First-principles data

Calculations on hexagonal CdTe [P6$_2$22, #180] with PBEsol yield a lowest Γ-point phonon frequency excluding acoustic modes (imaginary reported as negative) of 16.11 cm^-1. Calculations on monoclinic CuCo$_2$CrO$_4$ [C2/m, #12] with PET-OMat-S (machine-learned potential) yield a lowest Γ-point phonon frequency excluding acoustic modes (imaginary reported as negative) of 94.57 cm^-1. With PBE, we obtain for HfZr3O8 [Amm2] (+0.75% uniaxial strain along [010]) a d$_{max}$ from Hf to its first coordination shell of 2.080 Å and a strain averaged over the two transverse directions of -0.260 %. Calculations on Li2VNiS4 [C2/m] with SevenNet-0 (machine-learned potential) yield a bulk modulus B$_0$ of 50 GPa. Calculations on tetragonal Fe$_6$PtNi$_5$ [P4/mmm, #123] (+0.8% uniaxial strain along [110]) with PET-OMat-S (machine-learned potential) yield an E$_{strain}$ of 0.305 meV/atom and a σ$_{uniaxial}$ (tensile > 0) of 1.037 GPa. With PBE, we obtain for hexagonal SbInS$_2$ [P$\bar{6}$m2, #187] a cell volume per atom of 27.8 Å³/atom. With GFN1-xTB (tight binding), we obtain for InGa2N3 [I-4m2] (+1% uniaxial strain along [001]) (remark: without LO-TO splitting) an ω$_{max}$(Γ) of 470 cm^-1. With LDA, we obtain for CoRh [C2/m] (remark: doubtful: it includes the strain energy of another functional's geometry) a heat of formation of 0.13 eV atom⁻¹. Calculations on hexagonal WNbSe$_4$ [P$\bar{6}$m2, #187] with rev-vdW-DF2 yield a heat of formation of -0.70 eV atom⁻¹. Calculations on TaNbN2 [P-6] with PBEsol yield a lattice parameter along the a axis of 5.190 Å, a lattice constant c of 5.785 Å, a density ρ of 11.14 g/cm^3, an average nearest-neighbor distance ⟨d$_{NN}$⟩ of 2.073 Å, a minimum first-shell distance around Ta of 2.031 Å and a d$_{max}$ from Ta to its first coordination shell of 2.150 Å. With PBE, we obtain for hcp Ag [P63/mmc] (-3.6% biaxial strain in the (0001) plane, other dimensions held) a lowest Γ-point phonon frequency excluding acoustic modes (imaginary reported as negative) of 66.37 cm^-1. Calculations on tetragonal Ce$_2$BiO$_2$ [I4/mmm, #139] (+3% biaxial strain in the (100) plane, other dimensions held) with PBEsol (remark: doubtful) yield a density of electronic states g(E) within roughly 0.2 eV on either side of the Fermi level of 2.235 states/eV per atom. With PBE, we obtain for NaCl-type AgF (+0.75% biaxial strain in the (001) plane) an E$_{strain}$ of 0.131 meV/atom and a mean in-plane stress σ$_∥$ (positive = tensile) of 0.239 GPa. Calculations on monoclinic In$_2$GeSiO$_7$ [Cm, #8] (-2% biaxial strain in the (010) plane) with PBEsol yield a lattice parameter along the a axis of 6.458 Å, a lattice parameter b of 8.971 Å, a lattice constant c of 4.749 Å, a density ρ of 5.458 g/cm^3, an average nearest-neighbor distance ⟨d$_{NN}$⟩ of 1.760 Å and a minimum first-shell distance around O of 1.602 Å. Experimentally, unstrained CsBr (CsCl type, Pm-3m) has a band gap of 7.3 eV (mostly low-temperature values). With HSE06@PBE, we obtain for cubic CsBr [Pm$\bar{3}$m, #221] (on the lattice of CsCl) a calculated electronic band gap of 5.73 eV. With LAK, we obtain for cubic NiPd [Pm$\bar{3}$m, #221] (remark: doubtful: it includes the strain energy of another functional's geometry) a heat of formation of 0.08 eV atom⁻¹. With PBE, we obtain for MgGeP2 [Pna21] a heat of formation of -0.33 eV atom⁻¹. Experimentally, ZrO2 (Pca21) has a volume of 11.28 Å³/atom (diffraction). Calculations on orthorhombic ZrO$_2$ [Pca2$_1$, #29] with PBEsol yield a cell volume per atom of 11.2 Å³/atom. Calculations on NaLiBa2As2 [P-62m] (+3% biaxial strain in the (10-10) plane) with BLYP yield an electron effective mass of 0.19 m_e. When NiTa2 (C16, I4/mcm) is measured, the band gap is 0 eV (a metal, no gap). Calculations on cubic NiTa$_2$ [Fm$\bar{3}$m, #225] with PBEsol yield a calculated electronic band gap of 0.00 eV. Experimentally, unstrained PbBr2 (Pnma) has a band gap of 4.23 eV (from exciton spectrum). Calculations on orthorhombic PbBr$_2$ [Cmce, #64] (-1% biaxial strain in the (001) plane) with GW (G₀W₀@LDA) yield a calculated smallest direct gap of 3.805 eV. Calculations on tetragonal CaMnSe$_2$ [I4$_1$/amd, #141] with LDA (remark: doubtful: it includes the strain energy of another functional's geometry) yield a heat of formation of -0.97 eV atom⁻¹. With MS2, we obtain for tetragonal HfTeF$_2$ [P4/mmm, #123] (remark: doubtful; without LO-TO splitting) an ω$_{max}$(Γ) of 448 cm^-1. With PBEsol, we obtain for cubic Cs$_2$AgYF$_6$ [Fm$\bar{3}$m, #225] (remark: doubtful) an orientationally averaged effective hole mass (harmonic average) of 2.168 m_e. With r²SCAN, we obtain for orthorhombic GeSi$_2$O$_6$ [C222, #21] (-1% uniaxial strain along [001]) an electron effective mass of 0.54 m_e. With rev-vdW-DF2, we obtain for trigonal GeGa$_4$Te$_7$ [P$\bar{3}$m1, #164] a density ρ of 6.395 g/cm^3, an average nearest-neighbor distance ⟨d$_{NN}$⟩ of 2.817 Å, a lattice parameter along the a axis of 4.100 Å, a lattice constant c of 22.20 Å and a mean bond length between the Ga site and its 6 nearest neighbours of 2.892 Å. Calculations on Zn4Te2SSe [Amm2] (at 4 GPa) with Stillinger-Weber (force field) yield a cell volume per atom of 23.8 Å³/atom. Calculations on monoclinic Cd$_2$WMoO$_8$ [P2, #3] (+2.4% uniaxial strain along [001]) with PBEsol yield an E$_{strain}$ of 2.950 meV/atom and a σ$_{uniaxial}$ (tensile > 0) of 3.512 GPa. Calculations on L12 TiAl$_3$ with r²SCAN yield a cell volume per atom of 15.5 Å³/atom. With PET-MAD-S 1.6 (machine-learned potential), we obtain for orthorhombic Ta$_5$TiC$_6$ [Cmmm, #65] a heat of formation of -0.81 eV atom⁻¹. Calculations on CaHfCo5Ni5 [Cmm2] (-2.4% uniaxial strain along [010]) with PET-OMat-S (machine-learned potential) yield an E$_{strain}$ of 4.140 meV/atom and a σ$_{uniaxial}$ (tensile > 0) of -4.292 GPa. With PBEsol, we obtain for rhombohedral MgCdAlGa$_3$O$_8$ [R3m, #160] (remark: doubtful) an orientationally averaged effective hole mass (harmonic average) of 1.103 m_e.